DFT results

When Ga1 Ti5 (space group #65) (uniaxial strain ε = +3% along [001]) is calculated with WC, the electronic density of states near the Fermi level (within about 0.2 eV) is 1.344 states/eV per atom. When Sc2 Ta1 Zn6 (space group #191) is calculated with PBEsol+SOC, the electronic density of states near the Fermi level (within about 0.2 eV) is 0.556 states/eV per atom. We ran BEEF-vdW on Zr2Mo (space group P-3m1) (on the lattice of Ta2Mo) and found that its electronic density of states near the Fermi level (within about 0.2 eV) is 1.325 states/eV per atom. We ran r²SCAN on Hf1 N2 Sc2 (space group #71) and found that its electronic density of states near the Fermi level (within about 0.2 eV) is 0.485 states/eV per atom, its direction-averaged Drude plasma frequency is 4.166 eV and its direction-averaged ρλ is 13.08 10⁻¹⁶ Ω m². When Al5 Bi2 P3 (space group #160) (cell parameters taken from Al₅P₃Sb₂) is calculated with BEEF-vdW, the electronic density of states near the Fermi level (within about 0.2 eV) is 0.094 states/eV per atom. As measured, In1 Mn1 Pd2 (Fm-3m) has an ordered moment of 4.3 μB (powder, for Mn, neutron diffraction). We ran rMS-RPBEl on In1 Mn1 Pd2 (space group #225) and found that its electronic density of states near the Fermi level (within about 0.2 eV) is 0.435 states/eV per atom, its ⟨vF⟩ is 8.025 10⁵ m/s, its degree of spin polarisation around EF is -17.57 % and its maximum atom-resolved spin moment is 4.146 Bohr magnetons. When D019 WCo₃ (uniaxial strain ε = -2% along [0001]) is calculated with WC, the electronic density of states near the Fermi level (within about 0.2 eV) is 0.738 states/eV per atom, the degree of spin polarisation around EF is -4.35 % and the maximum atom-resolved spin moment is 0.326 Bohr magnetons. We ran GGA-PBEsol on Ir1 Sr1 Zn2 (space group #160) and found that its electronic density of states near the Fermi level (within about 0.2 eV) is 0.482 states/eV per atom, its ⟨vF⟩ is 4.201 10⁵ m/s, its arithmetic mean of the Voigt and Reuss shear moduli is 25.58 GPa, its polycrystalline Young's modulus (Hill) is 68.15 GPa, its C11 is 147.3 GPa and its C12 is 85.35 GPa. We ran r²SCAN on Ge2 Pd1 (space group #58) and found that its electronic density of states near the Fermi level (within about 0.2 eV) is 0.328 states/eV per atom, its direction-averaged Drude plasma frequency is 5.191 eV and its direction-averaged ρλ is 14.17 10⁻¹⁶ Ω m². When Rh3 Sb1 (space group #194) is calculated with r2SCAN+D3(BJ)+SOC, the electronic density of states near the Fermi level (within about 0.2 eV) is 0.739 states/eV per atom. We ran WC on Al1 Ni3 (space group #225) and found that its electronic density of states near the Fermi level (within about 0.2 eV) is 0.734 states/eV per atom and its ⟨vF⟩ is 2.935 10⁵ m/s. We ran HSE on Ir2 La2 Ni1 (space group #71) and found that its electronic density of states near the Fermi level (within about 0.2 eV) is 0.374 states/eV per atom. When La1 Mg2 Si2 (space group #123) is calculated with HSE, the electronic density of states near the Fermi level (within about 0.2 eV) is 0.266 states/eV per atom. When Ge3 Sn1 (space group #160) is calculated with HSEsol, the electronic density of states near the Fermi level (within about 0.2 eV) is 0.018 states/eV per atom. We ran r²SCAN on Ag1 La1 Zn2 (space group #216) (cell parameters taken from ScAgZn₂) and found that its electronic density of states near the Fermi level (within about 0.2 eV) is 0.282 states/eV per atom, its ⟨vF⟩ is 5.755 10⁵ m/s, its direction-averaged Drude plasma frequency is 3.906 eV and its direction-averaged ρλ is 21.35 10⁻¹⁶ Ω m². We ran GGA-PBEsol on Al4 As1 Sb3 (space group #166) (pressure: 3 GPa) and found that its electronic density of states near the Fermi level (within about 0.2 eV) is 0.395 states/eV per atom. When La1 S2 Y1 (space group #123) is calculated with HSE, the electronic density of states near the Fermi level (within about 0.2 eV) is 0.437 states/eV per atom, the ⟨vF⟩ is 8.430 10⁵ m/s, the arithmetic mean of the Voigt and Reuss shear moduli is 44.90 GPa, the polycrystalline Young's modulus (Hill) is 115.9 GPa, the C11 is 149.9 GPa and the C12 is 100.7 GPa. When V3Rh2Pt (space group P4/mmm) is calculated with GGA-PBEsol, the electronic density of states near the Fermi level (within about 0.2 eV) is 1.039 states/eV per atom, the arithmetic mean of the Voigt and Reuss shear moduli is 124.3 GPa, the polycrystalline Young's modulus (Hill) is 322.0 GPa, the C11 is 499.9 GPa, the C12 is 107.5 GPa and the C13 is 179.9 GPa. When Ag3 Al5 (space group #10) is calculated with vdW-DF2, the electronic density of states near the Fermi level (within about 0.2 eV) is 0.347 states/eV per atom. When C1 Ga2 Re2 Y1 (space group #123) (cell parameters taken from YMn₂Ga₂C) is calculated with r²SCAN, the electronic density of states near the Fermi level (within about 0.2 eV) is 0.417 states/eV per atom. We ran optB88-vdW on Al2 Mo1 Pt1 (space group #123) (cell parameters taken from MoCuAl₂) and found that its electronic density of states near the Fermi level (within about 0.2 eV) is 0.750 states/eV per atom and its ⟨vF⟩ is 2.885 10⁵ m/s. We ran AM05 on C2 Hf2 N1 Zr1 (space group #107) and found that its electronic density of states near the Fermi level (within about 0.2 eV) is 0.211 states/eV per atom. We ran TASK on Ge1 Pb4 Sn3 (space group #38) (under biaxial strain of -1.6% in the (010) plane) and found that its electronic density of states near the Fermi level (within about 0.2 eV) is 0.124 states/eV per atom. We ran r2SCAN+SOC on Al1 Mo1 N2 Ti2 (space group #44) (pressure: 16 GPa) and found that its electronic density of states near the Fermi level (within about 0.2 eV) is 0.594 states/eV per atom.